Calculated properties

We ran DFT-HSE06 on TiPdBa$_{2}$O$_{5}$ (#123) and found that its computed E$_{g}$ is 2.46 eV. When BeZn$_{2}$MgO$_{4}$ (#121) is calculated with DFT-HSE06, the computed E$_{g}$ is 3.99 eV. When Al$_{2}$ScYO$_{6}$ (#164) is calculated with DFT-r2SCAN, the computed E$_{g}$ is 4.68 eV. When Ba3SiO (P63/m) is calculated with DFT-HSE06, the computed E$_{g}$ is 1.13 eV. In the lab, Ba3SiO (orthorhombic inverse perovskite, Pnma) shows a band gap of 0.62 eV (ceramic, 300 K, diffuse reflectance). We ran DFT-r2SCAN on NbKS$_{2}$ (#194) and found that its computed E$_{g}$ is 0.83 eV. We ran HSE06+D3 on (Te2S2)(SO3F)2 (P-1) and found that its computed E$_{g}$ is 1.90 eV. When TiO2 (Pmmn) is calculated with TASK, the computed E$_{g}$ is 3.85 eV. When TiO2 (phase not stated) is measured, the band gap is 3.03 eV (0 K). We ran DFT-HSE06 on ScCsO$_{2}$ (#64) and found that its computed E$_{g}$ is 4.95 eV. We ran DD-r2SCANH with spin-orbit coupling on SnGeBr$_{8}$ (#216) and found that its computed E$_{g}$ is 4.40 eV. When Rb$_{3}$ScB$_{2}$O$_{6}$ (#227) is calculated with DD-r2SCANH with spin-orbit coupling, the computed E$_{g}$ is 4.82 eV. When Cs4Pb3Sn (P-43n) is calculated with DFT-HSE06, the computed E$_{g}$ is 1.24 eV. When triclinic zinc molybdenum oxide is calculated with DFT-HSE06, the computed E$_{g}$ is 5.10 eV. In experiments on it, the optical gap is 3.96 eV (roughly, as the cut-off of a 2 mm thickness, at an unstated temperature, by optical transmission, on a single crystal). When sulvanite-type copper tantalum sulfide is calculated with DFT-HSE06, the computed E$_{g}$ is 2.93 eV. As measured, Cu3TaS4 (P-43m) has an optical gap of 2.7 eV (at an unstated temperature, by optical absorption). When GaGeSe (R-3m) is calculated with DFT-HSE06, the computed E$_{g}$ is 1.04 eV. When SnGe$_{2}$O$_{6}$ (#15) is calculated with DFT-HSE06, the computed E$_{g}$ is 4.22 eV. We ran DFT-HSE06 on AlSiTe (#166) and found that its computed E$_{g}$ is 1.46 eV. We ran DFT-r2SCAN on MoVLaCaO$_{6}$ (#4) and found that its computed E$_{g}$ is 0.24 eV. We ran DFT-r2SCAN on Re$_{3}$MoSi$_{4}$ (#146) and found that its computed E$_{g}$ is 0.00 eV. When hexagonal Li2O2 (P63/mmc) is calculated with DFT-HSE06, the computed E$_{g}$ is 4.44 eV. In the lab, it shows an optical gap of 3.0 eV (powder, 295 K, UV/Vis diffuse reflectance). We ran DFT-HSE06 on As$_{2}$Te$_{2}$Se (#166) and found that its computed E$_{g}$ is 0.82 eV. In the lab, As2Te2Se (amorphous) shows an optical gap of 0.83 eV (298 K, photon energy where absorption coefficient is about 8 cm-1, optical transmission). When Re$_{2}$CrCaNa$_{2}$B$_{6}$P$_{12}$ (#8) is calculated with DFT-HSE06, the computed E$_{g}$ is 1.08 eV. When ZnCdAs$_{4}$ (#76) is calculated with DFT-HSE06, the computed E$_{g}$ is 1.57 eV. We ran DD-r2SCANH with spin-orbit coupling on Zn$_{2}$CdMgTe$_{4}$ (#121) and found that its computed E$_{g}$ is 2.30 eV. We ran DFT-HSE06 on V$_{4}$KO$_{10}$F (#36) and found that its computed E$_{g}$ is 3.01 eV. When M'-yttrium orthotantalate is calculated with DFT-r2SCAN, the computed E$_{g}$ is 4.58 eV. Measurements on YTaO4 (P2/c) find an optical gap of 5.1 eV (at an unstated temperature, from absorption and luminescence, on a powder). We ran DFT-HSE06 on M-type lutetium orthotantalate and found that its computed E$_{g}$ is 5.75 eV. When Na$_{7}$Ge$_{3}$Se$_{7}$ (#2) is calculated with DFT-HSE06, the computed E$_{g}$ is 1.82 eV. When MgHf3C2N2 (R-3m) is calculated with DFT-HSE06, the computed E$_{g}$ is 0.00 eV. When Ta$_{2}$NaKSi$_{4}$O$_{14}$ (#7) is calculated with DFT-HSE06, the computed E$_{g}$ is 5.65 eV. When CoPaGe (#186) is calculated with DFT-HSE06, the computed E$_{g}$ is 0.27 eV. When In$_{2}$TlKTe$_{4}$ (#97) is calculated with DFT-HSE06, the computed E$_{g}$ is 1.86 eV. When Au$_{8}$MgK$_{6}$ (#71) is calculated with r2SCAN+rVV10, the computed E$_{g}$ is 0.00 eV.